When monoclinic Sn₃Si₅GeC₃ in Cm (-1.5% biaxial strain in the (001) plane) is calculated with PET-OMAD-S (machine-learned potential) (remark: without LO-TO splitting), the highest phonon wavenumber at q = 0 (without LO–TO splitting) is 725 cm-1.
We ran PET-MAD-S 1.6 (machine-learned potential) on LiAlSiO4 in I-4 (remark: without LO-TO splitting) and found that its highest phonon wavenumber at q = 0 (without LO–TO splitting) is 933 cm-1.
When tetragonal OsO₄ in I4̄2m (at 6 GPa) is calculated with optB88-vdW (remark: without LO-TO splitting), the highest phonon wavenumber at q = 0 (without LO–TO splitting) is 987 cm-1.
When cubic ordered Mg₀.₂₅Cd₀.₇₅S in P4̄3m is calculated with r2SCAN (remark: without LO-TO splitting), the highest phonon wavenumber at q = 0 (without LO–TO splitting) is 331 cm-1.
When Ga3P2N in P3m1 is calculated with r2SCAN (remark: without LO-TO splitting), the highest phonon wavenumber at q = 0 (without LO–TO splitting) is 588 cm-1.
We ran PET-MAD-S 1.6 (machine-learned potential) on KAuBr2 in P63/mmc (on the lattice of KAuCl2) (remark: without LO-TO splitting) and found that its highest phonon wavenumber at q = 0 (without LO–TO splitting) is 278 cm-1.
When rhombohedral Pb₄SSeTe₂ in R3m (at 3 GPa) is calculated with r2SCAN (remark: without LO-TO splitting), the highest phonon wavenumber at q = 0 (without LO–TO splitting) is 204 cm-1.
We ran PET-OMat-S (machine-learned potential) on hexagonal TiPdP in P6̄2m (remark: without LO-TO splitting) and found that its highest phonon wavenumber at q = 0 (without LO–TO splitting) is 355 cm-1.
We ran Stillinger-Weber (force field) on zinc-blende HgSe in F-43m (remark: without LO-TO splitting) and found that its highest phonon wavenumber at q = 0 (without LO–TO splitting) is 216 cm-1. When it is measured, the highest zone-centre phonon is 132 cm⁻¹ (far-infrared reflectivity).
When rhombohedral CdTl₄P₄S in R3m is calculated with PET-OMAD-S (machine-learned potential) (remark: without LO-TO splitting), the highest phonon wavenumber at q = 0 (without LO–TO splitting) is 318 cm-1.
We ran r2SCAN on trigonal CdZn₃S₃Te in P3m1 (-1.5% uniaxial strain along [1-100]) (remark: without LO-TO splitting) and found that its highest phonon wavenumber at q = 0 (without LO–TO splitting) is 335 cm-1.
When trigonal Bi₄P₂S₃ in P3̄m1 (on the lattice of Bi4As2S3) is calculated with HSE06+D3 (remark: without LO-TO splitting), the highest phonon wavenumber at q = 0 (without LO–TO splitting) is 276 cm-1.
We ran r2SCAN+D3(BJ) on Ag2CaCl4 in C2/m (remark: without LO-TO splitting) and found that its highest phonon wavenumber at q = 0 (without LO–TO splitting) is 243 cm-1.
When B8 MgTe is calculated with PBEsol (remark: without LO-TO splitting), the highest phonon wavenumber at q = 0 (without LO–TO splitting) is 306 cm-1.
When VPt2Ni2 in C2/m is calculated with PBEsol (remark: without LO-TO splitting), the highest phonon wavenumber at q = 0 (without LO–TO splitting) is 245 cm-1.
When monoclinic Sr₂BaPbTe₄ in P2/m is calculated with PET-OMAD-S (machine-learned potential) (remark: without LO-TO splitting), the highest phonon wavenumber at q = 0 (without LO–TO splitting) is 134 cm-1.